Cd3ZnTe2Se2 (No. 35) by DFT (LDA) (remark: doubtful: the gap is so narrow that the bands may be inverted) → hole mass (harmonic mean over directions) 0.073 m_e
Ga2PAs (R3m) by SevenNet-0 (machine-learned potential) → shear modulus (Hill average) 28.47 GPa, Young's modulus (Hill average) 74.61 GPa, elastic constant C11 104.9 GPa, elastic constant C12 46.82 GPa, elastic constant C13 43.15 GPa, elastic constant C33 114.5 GPa
Ga2AlN3 (No. 8) by MACE-MPA-0 (machine-learned potential) → energy of formation -0.84 eV per atom
MgCu5O6 (P3m1) by MACE-MPA-0 (machine-learned potential) → elastic constant C44 17.98 GPa, Poisson's ratio (Hill average) 0.430, longitudinal speed of sound in a polycrystal 5.445 km/s, transverse speed of sound in a polycrystal 1.904 km/s, elastic Debye temperature 283.9 K
HfCl4 (hafnium(IV) chloride) (No. 13), [010]–[001] shear strain: +2.25% by HSE06@PBE → calculated band gap 5.37 eV
SnSi5 (No. 164), keeping the GeSi5 lattice by DFT-PBEsol → mean distance to the nearest neighbour 2.330 Å, mean distance from the Sn site to its 4 nearest neighbours 2.473 Å
L21 TiCo2Mn by DFT (LDA) → volume 11.4 Å³ per atom
alpha-quartz SiO2 (P3121), +2% biaxial strain in the (0001) plane by DFT-PBE → strain normal to the (0001) plane -0.418 %
VSn2S6 (No. 164), 3 GPa by rev-vdW-DF2 → spin polarisation near the Fermi level 78.20 %, largest spin moment on one atom 1.158 μB
Li2AuCl3 (No. 164) by PBE+D3 → hole mass (harmonic mean over directions) 1.263 m_e
L12-ordered Au3Cu, ε_[001] = -1%, uniaxial by WC → mean Fermi velocity 8.263 10⁵ m/s
Al2AsP (P3m1) by LDA+SOC → calculated band gap 1.50 eV
Tl2CO3 (dithallium carbonate) (No. 12), +3% equibiaxial strain in (010) by mBJ (remark: doubtful) → hole mass (harmonic mean over directions) 1.937 m_e
LiInB2C2 (No. 164) by DFT-PBEsol → lattice constant a 2.793 Å, lattice constant c 8.786 Å, density 4.683 g/cm³, mean distance to the nearest neighbour 1.933 Å
CoNiSi4 (C2/m) by PET-OMat-S (machine-learned potential) → energy of formation -0.43 eV per atom
Zr3Cu (No. 221) by DFT-r2SCAN → lattice constant a 4.302 Å, density 7.033 g/cm³, mean distance to the nearest neighbour 3.042 Å
Hf2NbTiO8 (No. 111), +0.75% equibiaxial strain in (001) by DFT-PBEsol → calculated band gap 0.00 eV
In2NAs (No. 31) by PW91 → volume 21.8 Å³ per atom
Cs2AgTaS4 (Fddd) by AM05 → volume 32.8 Å³ per atom [expt.: volume = 32.40 Å³/atom (diffraction)]
HfPtSi (No. 216), +1% equibiaxial strain in (110) by DFT-PBE (remark: without LO-TO splitting) → top optical phonon 256 cm⁻¹
Sc2GeSnO7 (Cm) by DFT (LDA) → volume 12.9 Å³ per atom
tetragonal tungstia (No. 129) by GW (G0W0 from PBE) → calculated smallest direct gap 1.090 eV [expt.: WO3 (P21/c): smallest direct gap = 3.5 eV (direct optical gap, photoelectrochemical)]
Mg4MnO5 (No. 139), -2% equibiaxial strain in (001) by DFT-PBEsol → density of states within about 0.2 eV of the Fermi level 0.083 states/eV per atom, spin polarisation near the Fermi level -24.01 %, largest spin moment on one atom 4.127 μB, energy relative to the unstrained cell 7.564 meV/atom, mean in-plane stress, positive in tension -6.508 GPa
HfW3C2N2 (Pmm2) by DFT-PBEsol → energy of formation -0.38 eV per atom
D019 trititanium aluminide, [0001]–[1-100] shear strain: +2.4% by DFT-PBEsol → energy relative to the unstrained cell 1.808 meV/atom, shear stress 1.518 GPa
MgZnO2 (No. 65), +0.8% equibiaxial strain in (001) by DFT-PBE → volume 12.9 Å³ per atom
Ge3Si3N8 (No. 6) by DFT-PBEsol → calculated smallest direct gap 3.137 eV
SnSi7Ge8 (No. 115), 6 GPa by PBE0@PBE → calculated smallest direct gap 1.285 eV
hexagonal close-packed columbium by PET-OMAD-S (machine-learned potential) → lowest optical phonon at the zone centre (negative if imaginary) -58.48 cm⁻¹
chalcopyrite LiGaTe2 (I-42d) by DFT-r2SCAN → melting point 912.3 K [expt.: melting point = 940 K (conventional and high-speed thermal analysis with static tensimetry)]
CrMnO4 (No. 65), ε_[001] = +1.6%, uniaxial by DFT-PBE → density of states within about 0.2 eV of the Fermi level 0.291 states/eV per atom, spin polarisation near the Fermi level -78.26 %, largest spin moment on one atom 2.507 μB, energy relative to the unstrained cell 2.472 meV/atom, uniaxial stress, positive in tension 5.550 GPa
CoPt2Ni (No. 65), +1.5% equibiaxial strain in (100) by DFT-PBE (remark: not the ground state) → density of states within about 0.4 eV of the Fermi level 1.525 states/eV per atom, largest spin moment on one atom 1.908 μB